First-principles data

- Ca₂PdSi [No. 38]: LDA+SOC density of states N(E) averaged over approximately EF ± 0.2 eV 0.612 states/eV per atom, ⟨vF⟩ 3.942 10⁵ m/s
- La₄Ti₃O₁₂ [No. 148], +1.5% biaxial strain parallel to (0001): r²SCAN a-axis lattice constant 5.646 Å, lattice constant c 25.92 Å, ρ 6.206 g/cm3, nearest-neighbor distance averaged over all atoms 2.032 Å, smallest first-neighbour distance of lanthanum 2.443 Å, maximum distance from La to its first-shell neighbors 2.813 Å [experiment: unstrained La4Ti3O12 (R-3): a = 5.561, c = 26.24 Å (diffraction)]
- SrPd2Sb [R-3m]: WC density of states N(E) averaged over approximately EF ± 0.2 eV 0.459 states/eV per atom, ⟨vF⟩ 5.874 10⁵ m/s
- Hf₂ZrIn₃ [No. 65]: r2SCAN+rVV10 density of states N(E) averaged over approximately EF ± 0.2 eV 0.556 states/eV per atom